First-principles data

* rhombohedral ordered AlP₀.₅As₀.₅ (R-3m, #166): LDA near-Fermi-level density of states (DOS, window half-width ≈ 0.2 eV) 0.316 states/eV per atom, Fermi velocity averaged over the Fermi surface 7.182 10⁵ m/s
* hexagonal ordered W₀.₅Mo₀.₅N (P-6m2, #187): GGA-PBE atomic volume 10.3 Å3/atom
* NaLi2As (Fm-3m): WC harmonic average of the effective mass of holes over crystal directions 0.275 m_0
* L21 AlNi₂Nb: LDA theoretical energy band gap 0.00 eV [measured: band gap = 0 eV (a metal, no gap)]
* ScInN2 (P3m1): rev-vdW-DF2 atomic volume 15.2 Å3/atom
* cubic NaSbF₆ (Fm-3m, #225), under an applied pressure of 5 GPa: PET-OMat-S (machine-learned potential) atomic volume 16.5 Å3/atom [measured: NaSbF6 (Fm-3m) at ambient pressure: volume = 17.13 Å³/atom (diffraction)]
* Be (P63/mmc), +1.5% biaxial strain in the (10-10) plane: GGA-PBEsol c-axis lattice parameter 3.618 angstrom, density 1.861 g/cc, mean nearest-neighbor separation 2.232 angstrom, distance from beryllium to the closest atom in its first coordination shell 2.232 angstrom, longest Be–neighbour distance in the first coordination sphere 2.287 angstrom, lattice strain perpendicular to the (10-10) planes -0.322 % [measured: unstrained Be (α, P63/mmc): density = 1.85 g/cm³; unstrained Be (α, hcp (A3), P63/mmc): a = 2.29, c = 3.61 Å]
* tetragonal VZrC₂ (P4/mmm, #123), lattice parameters set to TiVC₂ values: LDA near-Fermi-level density of states (DOS, window half-width ≈ 0.2 eV) 0.363 states/eV per atom, Fermi velocity averaged over the Fermi surface 4.764 10⁵ m/s
* TiTaMoAl5 (P4/mmm): r²SCAN near-Fermi-level density of states (DOS, window half-width ≈ 0.2 eV) 0.531 states/eV per atom
* body-centered cubic K, under an applied pressure of 6 GPa: GGA-PBE atomic volume 41.0 Å3/atom [measured: K (Im-3m) at ambient pressure: volume = 71.77 Å³/atom (66 K, diffraction)]
* hexagonal ordered Si₀.₅Ge₀.₅ (P-6m2, #187): r²SCAN length of lattice vector a 3.905 angstrom, c-axis lattice parameter 6.452 angstrom, density 3.925 g/cc, mean nearest-neighbor separation 2.380 angstrom, distance from germanium to the closest atom in its first coordination shell 2.396 angstrom, longest Ge–neighbour distance in the first coordination sphere 2.467 angstrom
* trigonal ordered In₀.₅Al₀.₅P (P3m1, #156), (0001)-plane biaxial strain: -1.5%: GGA-PBE harmonic average of the effective mass of holes over crystal directions 0.294 m_0, strain energy 5.265 meV atom⁻¹, ⟨σ∥⟩ (tension positive) -2.422 GPa
* face-centered cubic Pd: MEAM (force field) atomic volume 14.7 Å3/atom [measured: volume = 14.75 Å³/atom (diffraction)]
* tetragonal MgCaS₂ (P4/mmm, #123): r²SCAN electron effective mass m* 0.35 m_0
* KLaS2 (R-3m), +4.5% biaxial strain in the (0001) plane: GW (G₀W₀@PBE) theoretical energy band gap 4.37 eV [measured: KLaS2 (R-3m): band gap = 3.82 eV (doped, band edge in photoluminescence excitation)]
* Hf2Ge (I4/mcm): GGA-PBEsol ρλ figure of merit for c-axis transport 10.03 10⁻¹⁶ Ω m²
* cubic ordered Na₀.₇₅Li₀.₂₅ (Fm-3m, #225): GGA-PBEsol atomic volume 32.3 Å3/atom
* cubic B₄As₃N (P-43m, #215): GGA-PBEsol B0 169 GPa
* cubic MoTa (Pm-3m, #221): SCAN atomic volume 16.4 Å3/atom
* Al2N (I41/amd): GGA-PBEsol near-Fermi-level density of states (DOS, window half-width ≈ 0.2 eV) 0.384 states/eV per atom, direction-averaged ωp 5.742 eV, ħω_p,ab 6.437 eV, Drude plasma frequency for light polarized along c 4.003 eV, orientationally averaged ρλ figure of merit 9.715 10⁻¹⁶ Ω m², bulk resistivity × MFP, basal plane 7.663 10⁻¹⁶ Ω m²
* NaIn2 (Fd-3m): GGA-PBEsol room-temperature resistivity 27.5 μΩ-cm
* antifluorite Rb₂Se, (001)-plane biaxial strain: -0.75%: MS2 atomic volume 42.9 Å3/atom [measured: unstrained Rb2Se (Fm-3m): volume = 42.97 Å³/atom (diffraction)]
* cubic SnCuMg (F-43m, #216): LDA near-Fermi-level density of states (DOS, window half-width ≈ 0.2 eV) 0.332 states/eV per atom, Fermi velocity averaged over the Fermi surface 10.13 10⁵ m/s
* rock-salt YAs (Fm-3m, #225): GGA-PBEsol density 5.729 g/cc, mean nearest-neighbor separation 2.874 angstrom, length of lattice vector a 5.748 angstrom, average Y-site bond length (6 nearest neighbors) 2.874 angstrom [measured: density = 5.59 g/cm³ (298 K), a = 5.786 Å (NaCl type)]